First-principles data

Formula, Symmetry, Case, Theory, Remark, Result, measured
InGaAl2O6, No. 148, "Cd substitutional on In, 1 in 4", PBEsol+U, -, net spin moment of the cell 0.999 μB; largest spin moment on one atom 0.100 μB, -
Hf2TiNi2, Immm, "(001) surface, 12.6 Å film", vdW-DF3-opt2, -, work function 3.5 eV, -
Hf3NbAl2, P-3m1, -, SCAN+rVV10, doubtful: it includes the strain energy of another functional's geometry, formation energy -0.3 eV per atom, -
YB2C2, I4/mcm, "(101) surface, 10.6 Å film", PET-OMAD-S (machine-learned potential), -, surface energy 1.9 J/m², -
Sr2IrNiO6, No. 87, "(100) surface, 8.2 Å film", r2SCAN meta-GGA, -, work function 5.0 eV, -
Hf3Ni2Si4, No. 12, "(110) surface, 10.7 Å film", r2SCAN meta-GGA, -, mean distance to the nearest neighbour 2.374 Å; distance between the film's outermost nuclei 9.416 Å; shortest distance between two atoms 2.184 Å, -
4H-stannic sulfide, -, "Hf substitutional on Sn, 12.5% Hf", HISS, -, theoretical widest gap near the Fermi level 1.974 eV; theoretical gap between filled and empty levels 1.974 eV, "undoped SnS2 (4-layer polytype, P63mc): band gap = 2.22 eV (optical absorption)"
BaVRuO6, No. 149, "(11-20) surface, 7.7 Å film", GGA-PBEsol, not the ground state, net magnetic moment 0.1 μB per atom, -
platinum digermanide, No. 225, "(111) surface, 10.4 Å film", HSE06 hybrid DFT, -, theoretical band gap 0.0 eV, "bulk PtGe2 (Pnnm): band gap = 0 eV (metallic, no gap)"
Bi3SbGa2Te9, Cm, -, MS1, doubtful: the gap is so narrow that the bands may be inverted, mean electron effective mass 0.54 electron masses, -
AgCu7, P4/mmm, -, PET-OMat-S (machine-learned potential), -, lowest optical phonon at the zone centre (negative if imaginary) 61.93 cm⁻¹, -
SrMgAgAl2, Imm2, "(010) surface, 6.8 Å film", HSE12s, -, work function 3.5 eV, -
Sr3Fe2GaO9, P-3m1, "neutral O vacancy (next to 2 Fe), 45-atom cell, from the pure elements", GGA-PBEsol, -, formation energy 1.4 eV, -
BaSrHgSn, No. 216, "Bi substitutional on Sn, 1 in 8", r2SCAN meta-GGA, -, lattice constant a 8.263 Å; mean distance from the doped site to its 8 nearest neighbours 3.605 Å; change in volume per atom 0.204 %, -
Fe5As, No. 65, "(010) surface, 11.8 Å film", GGA-PBEsol, -, surface energy 3.1 J/m², -
NbMo2Se6, -, "neutral Se vacancy (next to 1 Mo and 2 Nb) in a sheet, 27-atom cell", r²SCAN+D3(BJ), doubtful, electron affinity 5.5 eV, -